Calculated properties

[PBEsol+SOC] MgTe [F-43m], (110) surface, 11.5 Å film: ionization potential = 5.61 eV
[PBEsol] trigonal ordered Cd0.5Zn0.5Se [P3m1, no. 156], neutral vacant Cd site (site 1 of 2), 32-site supercell: mean outward shift of the defect site's first shell of neighbours = -0.272 Å, largest shift of a host atom = 0.279 Å
[r2SCAN] rock-salt KCl(001) slab, 18.7 Å thick film: ionization potential = 6.55 eV [measured: KCl (Fm-3m): ionisation energy = 8.72 eV (photoelectric threshold)]
[PBE+D3(BJ)] monoclinic Bi4Sb2Te9 [C2/m, no. 12] (remark: doubtful: the gap is so narrow that the bands may be crossed or inverted): calculated band gap = 0.13 eV
[optB88-vdW] TaMoS3Se [P3m1], neutral Ta vacancy, 24-atom cell: density of states within about 0.4 eV of the Fermi level = 0.201 states/eV per atom
[PBEsol] hcp Cu(0001) slab, 10.3 Å thick film: surface energy = 1.63 J/m² [measured: Cu (Fm-3m): mean surface energy = 1.67 J/m² (near melting point)]
[PBE] monoclinic Hf2NbZr2N5 [C2/m, no. 12]: volume = 11.7 Å³ per atom
[r2SCAN+D4] trigonal In2GaS4 [P3m1, no. 156]: calculated band gap = 0.00 eV
[r2SCAN] orthorhombic Ag3Sb [Pmm2, no. 25]: volume = 19.7 Å³ per atom [measured: volume = 18.93 Å³/atom (diffraction)]
[LAK] CdCl2 [R-3m], sheet, 2 layers: ionization potential = 8.50 eV
[PBE] CsCl-type ScCu: bulk modulus = 89 GPa
[r2SCAN+rVV10] HgZnSSe [P3m1], neutral S-on-Se antisite (next to 4 Zn), 32-atom cell: calculated widest gap near the Fermi level = 0.230 eV, calculated gap between filled and empty levels = 0.230 eV